Simulation summary

- Mn2FeCo (space group Pmm2, orthorhombic), -1% [001] uniaxial strain: GGA-PBE (remark: doubtful) V/N 10.4 Å³ per atom
- Ba3HfZr2O9 (space group P4/mmm, tetragonal): MACE-MPA-0 (machine-learned potential) (remark: without LO-TO splitting) top zone-centre optical mode 735 cm⁻¹
- RbBa4Sb3O (space group I4/mcm, tetragonal), +2% equibiaxial strain in (001): SevenNet-0 (machine-learned potential) V/N 39.3 Å³ per atom
- InCu2Sb (space group P-6m2): SevenNet-0 (machine-learned potential) V/N 19.3 Å³ per atom
- LiCdIn2 (space group F-43m, cubic), constrained to the LiMgIn2 lattice: revPBE (remark: doubtful) mean density of states in a window of roughly ±0.2 eV centred on E_F 0.493 states/eV per atom, avg. Fermi velocity v_F 9.839 10⁵ m/s
- HfWN2 (space group P-3m1, trigonal): PET-OMat-S (machine-learned potential) (remark: without LO-TO splitting) top zone-centre optical mode 509 cm⁻¹
- Ga2PSb (space group F-43m, cubic): GGA-PBEsol V/N 24.2 Å³ per atom
- CuF2 (space group Pbca), +0.5% uniaxial strain along [100]: r²SCAN+D3(BJ) calculated E_g^dir 1.760 eV
- MoRu2Ir2Al4 (space group P3m1, trigonal), +1.5% [0001] uniaxial strain: GGA-PBEsol V/N 16.7 Å³ per atom
- BaPbSn2O6 (space group P4/mmm, tetragonal), -1.6% [110] uniaxial strain: GGA-PBEsol V/N 13.7 Å³ per atom
- MgCdZn2Te4 (space group Pm, monoclinic): RPBE+D3 effective mass of electrons 0.11 mₑ
- InGaSe2 (space group R3m): r²SCAN+D3(BJ) unit cell dimension a 3.880 Å, cell parameter along the c axis 24.75 Å, density ρ 5.287 g/cm3, mean nearest-neighbour (NN) spacing 2.554 Å, smallest first-neighbour distance of selenium 2.496 Å, maximum first-shell Se–neighbour separation r_max 2.612 Å
- Pt6GaAl (space group P4/mmm, tetragonal), at 1.5 GPa: GGA-PBEsol V/N 14.5 Å³ per atom
- Cd2AsBr (space group P3m1, trigonal), +1% equibiaxial strain in (0001): GGA-PBE lowest optical phonon frequency at Γ (imaginary shown as negative) 27.51 cm⁻¹
- Zr3O (space group R32): GGA-PBE unit cell dimension a 5.656 Å, cell parameter along the c axis 31.29 Å, density ρ 6.660 g/cm3, mean nearest-neighbour (NN) spacing 2.274 Å, smallest first-neighbour distance of oxygen 2.273 Å, maximum first-shell O–neighbour separation r_max 2.280 Å
- Fe4Co3Pd (space group Im-3m), +1.2% shear strain between [001] and [110]: MACE-MPA-0 (machine-learned potential) strain energy 0.767 meV per atom, tangential stress 1.666 GPa
- NbMo2ReS8 (space group P-6m2, hexagonal), -0.8% equibiaxial strain in (0001): PBE+D3(BJ) total magnetic moment per atom 0.03 Bohr magnetons per atom
- Y6FeCo2Ni15 (space group R3m): GGA-PBE unit cell dimension a 4.977 Å, cell parameter along the c axis 48.48 Å
- CuP2 (space group P21/c, monoclinic), sheared by +1.5% between the [010] and [001] axes: GGA-PBE strain energy 0.867 meV per atom, tangential stress 1.118 GPa
- GeSi7 (space group Amm2, orthorhombic), -0.5% equibiaxial strain in (100): GGA-PBEsol (remark: doubtful) effective mass of electrons 0.31 mₑ
- AgCu2Sn (space group Amm2), +1.5% biaxial strain in the (100) plane: GGA-PBEsol V/N 15.6 Å³ per atom
- rhombohedral graphite (C) (space group R-3m), started as R-3m (form 1): LCBOP (force field) (remark: doubtful: it includes the strain energy of another functional's geometry) relative energy (diamond lattice taken as zero) -23.82 meV per atom
- AlCu (space group Cmmm, orthorhombic): MACE-MPA-0 (machine-learned potential) V/N 13.8 Å³ per atom; vs expt.: AlCu (C2/m): volume = 14.03 Å³/atom (diffraction)
- InBi (space group P4/nmm, tetragonal), +2.4% axial strain along [001] at fixed cross-section: GGA-PBE mean nearest-neighbour (NN) spacing 3.163 Å, smallest first-neighbour distance of bismuth 3.163 Å, maximum first-shell Bi–neighbour separation r_max 3.163 Å
- GaAl4As5 (space group R3m, rhombohedral), +1.2% [0001] uniaxial strain: GGA-PBEsol average transverse strain -0.242 %
- hcp Al: MEAM (force field) bulk modulus 78 GPa; vs expt.: Al (phase not stated): bulk modulus = 77.733 GPa (single crystal, 148 K, isothermal, ultrasonic transit time)
- Sc2Nb2AuAg (space group P-1, triclinic), P-1-ordered: optB86b-vdW mean density of states in a window of roughly ±0.4 eV centred on E_F 0.798 states/eV per atom
- BaCaMn2O6 (space group P4/mmm, tetragonal): GGA-PBEsol (remark: not the ground state) total magnetic moment per atom 0.60 Bohr magnetons per atom
- MgZnO2 (space group P-3m1, trigonal), +2.4% axial strain along [11-20] at fixed cross-section: r2SCAN meta-GGA effective mass of electrons 0.33 mₑ
- Li4AsH (space group I41/a, tetragonal), -1.5% [001] uniaxial strain: GGA-PBEsol m_h* (harmonic average over directions) 1.028 mₑ, strain energy 0.631 meV per atom, σ (uniaxial, tension positive) -0.914 GPa
- GeSiO4 (space group C2), -1.5% uniaxial strain along [001]: MACE-MPA-0 (machine-learned potential) V/N 16.3 Å³ per atom
- Hg2SSe (space group P-4m2): MACE-MPA-0 (machine-learned potential) V/N 29.1 Å³ per atom